Experimentally, SrF2 (Fm-3m) has a shear modulus of 34.95 GPa (fluorite, 298 K, Hill average of single-crystal constants, ultrasonic pulse), a Young's modulus of 90 GPa (cubic, 293 K, polycrystal average from single-crystal data), a C11 of 124 GPa (single crystal), a C12 of 43.05 GPa (fluorite, single crystal, 300 K, ultrasonic) and a C44 of 31.28 GPa (fluorite, single crystal, 300 K, ultrasonic). Calculations on cubic SrF2 (space group Fm-3m, cubic) with GGA-PBEsol yield a GH of 34.66 GPa, an isotropic Young's modulus in the Voigt–Reuss–Hill (VRH) scheme of 89.76 GPa, a C11 of 125.7 GPa, a C12 of 46.47 GPa and a C44 of 31.70 GPa. Calculations on B-Ta2O5 with GGA-PBEsol yield an average electron effective mass of 1.81 m₀. With GGA-PBEsol, we obtain for tetragonal LuMnHg2 (space group P4/mmm, tetragonal) (biaxial ε∥ = -2%, (100) plane) a net magnetic moment μ of 0.00 μB/atom. Calculations on monoclinic Ti4Ta3VC8 (space group C2/m, monoclinic) with rVV10 (remark: doubtful: the average over energy may be far from the value at the Fermi level itself, and can even change the other way) yield a density of states within about 0.4 eV of the Fermi energy of 0.350 states/eV per atom. With EAM (force field), we obtain for purple plague (AuAl2) (space group Fm-3m, cubic) (uniaxial strain ε = +1.5% along [001]) (remark: without LO-TO splitting) a highest-frequency Γ mode without LO–TO splitting of 196 cm-1. Calculations on orthorhombic W3S8 (space group Cmmm, orthorhombic) with GGA-PBE yield an E_form of -0.14 eV atom⁻¹. With GGA-PBE, we obtain for a sheet of HfTiSe2Te2 (+1.5% uniaxial strain along a shortest lattice vector, other dimensions held) a theoretical E_gap of 0.00 eV. With GGA-PBE, we obtain for hexagonal AuBiS2 (space group P-6m2, hexagonal) an average electron effective mass of 0.42 m₀. With GGA-PBEsol, we obtain for tetragonal TaRuCoPt (space group P4mm, tetragonal) (remark: doubtful: it includes the strain energy of another functional's geometry) an E_form of -0.13 eV atom⁻¹. With GFN1-xTB (tight binding), we obtain for hexagonal NbWMo2S8 (space group P-6m2, hexagonal) (at 1 GPa) a density of states within about 0.4 eV of the Fermi energy of 0.250 states/eV per atom. When Sn (body-centred tetragonal, I41/amd) is measured, the density is 7.28 g/cm³. With GGA-PBEsol, we obtain for hexagonal diamond Sn (space group P63/mmc) a ρ_calc of 5.649 g/cm^3, an avg. NN distance rNN of 2.827 angstrom, an a-axis lattice constant of 4.613 angstrom, a c of 7.574 angstrom and an average of the 4 shortest interatomic distances from the Sn site of 2.830 angstrom. With PET-OMat-S (machine-learned potential), we obtain for rhombohedral RuFeSi4 (space group R-3m, rhombohedral) an E_form of -0.28 eV atom⁻¹. Experiment gives La2Sb (I4/mmm) a formation enthalpy of -293.8 kJ/mol, or -1.015 eV/atom (300 K, direct-reaction isoperibol calorimetry). With GGA-PBE, we obtain for tetragonal La2Sb (space group I4/mmm, tetragonal) an E_form of -0.91 eV atom⁻¹. Calculations on an ultrathin sheet of Pb2SSe (biaxially strained in plane by +0.5%) with r²SCAN (remark: doubtful) yield an ionization energy of 4.45 eV. Experimentally, unstrained GaS (β) has a band gap of 2.5 eV (indirect). With HSE06@PBE, we obtain for hexagonal GaS (space group P-6m2, hexagonal) (constrained to the GaSe lattice) a theoretical E_gap of 1.60 eV. With HSE06@PBE, we obtain for rhombohedral Cs4HfSnCl12 (space group R-3m, rhombohedral) (biaxial ε∥ = -1.5%, (10-10) plane) a theoretical E_gap of 4.30 eV. Calculations on rock-salt AgCl (space group Fm-3m, cubic) (uniaxial [110] strain of +1.5%, laterally clamped) with PBEsol+D3 yield an energy relative to the unstrained structure of 0.873 meV/atom and a stress along the uniaxial loading direction (positive for tension) of 1.141 GPa. With SevenNet-0 (machine-learned potential), we obtain for Pb2ZrTiO6 (space group R3m) a total-energy difference E − E_Pmm2 of 4.52 meV/atom. Calculations on tetragonal Cu2TlTe2 (space group I4/mmm, tetragonal) (at 3 GPa) with SCAN yield a density of states within about 0.2 eV of the Fermi energy of 0.295 states/eV per atom. With revPBE+D3(BJ), we obtain for rhombohedral Al2PAs (space group R3m, rhombohedral) (remark: doubtful: it includes the strain energy of another functional's geometry) an E_form of -0.44 eV atom⁻¹. Calculations on monoclinic WMoO6 (space group P21, monoclinic) with SevenNet-l3i5 (machine-learned potential) yield an average volume per atom of 14.5 Å^3/atom. Calculations on monoclinic Cs2HgCl4 (space group P21, monoclinic) with GLLB-SC (remark: doubtful) yield a harmonic mean of the directional hole effective masses of 1.698 m₀. Calculations on rhombohedral Li4CaCdGe2 (space group R-3m, rhombohedral) with GGA-PBE yield a density of states within about 0.2 eV of the Fermi energy of 0.239 states/eV per atom. With CHGNet 0.3.0 (machine-learned potential), we obtain for trigonal LaLuSc2O6 (space group P-3m1, trigonal) (+1% (0001) biaxial strain, out-of-plane dimension fixed) an energy relative to the unstrained structure of 3.031 meV/atom and a half-trace of the in-plane stress tensor (compression negative) of 3.296 GPa.